Simulation summary

Sc2O2Se (I4/mmm) by SevenNet-0 (machine-learned potential) -> volume per atom 15.0 Å³ per atom
intermetallic Co6PtNi (P-6m2, No. 187), uniaxial strain ∥ [0001]: -0.8% by DFT-PBEsol -> volume per atom 11.0 Å³ per atom
CaGa2H2 (calcium gallium hydride) (P-3m1, No. 164) by DFT-PBEsol -> volume per atom 13.7 Å³ per atom
ZrWO5 (I4mm), at 4.5 GPa by PET-OMAD-S (machine-learned potential) -> volume per atom 18.8 Å³ per atom
Sc3AlN4 (scandium aluminum nitride) (P4/mmm, No. 123) by DFT-r2SCAN -> volume per atom 10.7 Å³ per atom
intermetallic KAu4In6 (P-6m2, No. 187) by DFT (LDA) -> volume per atom 22.1 Å³ per atom [expt.: volume = 22.70 Å³/atom (293 K, diffraction)]
Ga2Se3 (gallium selenide) (R-3c, No. 167), external pressure of 2 GPa by SevenNet-0 (machine-learned potential) -> volume per atom 22.1 Å³ per atom [expt.: Ga2Se3 (Cc) at ambient pressure: volume = 24.56 Å³/atom (diffraction)]
HgZn3Te4 (mercury zinc telluride) (P3m1, No. 156) by Stillinger-Weber (force field) -> volume per atom 29.6 Å³ per atom
Mg3Zn4O7 (magnesium zinc oxide) (R3m, No. 160), under biaxial strain of +2% in the (11-20) plane by DFT-PBE -> volume per atom 12.6 Å³ per atom
KInS2 (R-3m), -0.75% biaxial strain in the (0001) plane by MACE-MPA-0 (machine-learned potential) -> volume per atom 24.3 Å³ per atom [expt.: unstrained KInS2 (C2/c): volume = 27.91 Å³/atom (diffraction)]
ZnCdPb4O6 (zinc cadmium lead oxide) (Cm, No. 8) by DFT-PBE -> volume per atom 22.1 Å³ per atom
wurtzite ZnSe (P63mc) by r2SCAN+D3(BJ) -> volume per atom 22.3 Å³ per atom [expt.: volume = 22.39 Å³/atom (diffraction)]
O8Si3Ti (P-4, No. 81) by MACE-MPA-0 (machine-learned potential) -> volume per atom 17.3 Å³ per atom
Al3ScN4 (aluminum scandium nitride) (P-43m, No. 215) by PET-MAD-S 1.6+D3(BJ) (machine-learned potential) -> volume per atom 11.3 Å³ per atom
GeNiPdSi (Pm, No. 6) by DFT-PBE -> volume per atom 14.5 Å³ per atom
Hf2MoN3 (hafnium molybdenum nitride) (Immm, No. 71), external pressure of 12 GPa by DFT-r2SCAN -> volume per atom 10.7 Å³ per atom
InGa2Sb3 (indium gallium antimonide) (P3m1, No. 156) by DFT-PBE -> volume per atom 32.1 Å³ per atom
WS3 (tungsten sulfide) (Pm-3m, No. 221), under biaxial strain of +3% in the (001) plane by DFT-PBEsol -> volume per atom 26.3 Å³ per atom
As3B4Sb (Cm, No. 8), under biaxial strain of -1% in the (001) plane by AM05 -> volume per atom 14.7 Å³ per atom
HfTiO4 (hafnium titanium oxide) (P4/mmm, No. 123) by DFT-r2SCAN -> volume per atom 10.0 Å³ per atom
Ga3InS3Se (P3m1, No. 156), under biaxial strain of -0.8% in the (0001) plane by optB88-vdW -> volume per atom 24.3 Å³ per atom
AsH18Na3P2 (P-3m1, No. 164), under biaxial strain of +1.5% in the (10-10) plane by revPBE+D3 -> volume per atom 8.7 Å³ per atom
InBi (P4/nmm) by DFT-PBEsol -> volume per atom 29.3 Å³ per atom [expt.: volume = 29.88 Å³/atom (diffraction)]
ClFSn (P4/nmm, No. 129) by PET-OMat-S (machine-learned potential) -> volume per atom 20.3 Å³ per atom [expt.: ClFSn (Pnma): volume = 22.59 Å³/atom (diffraction)]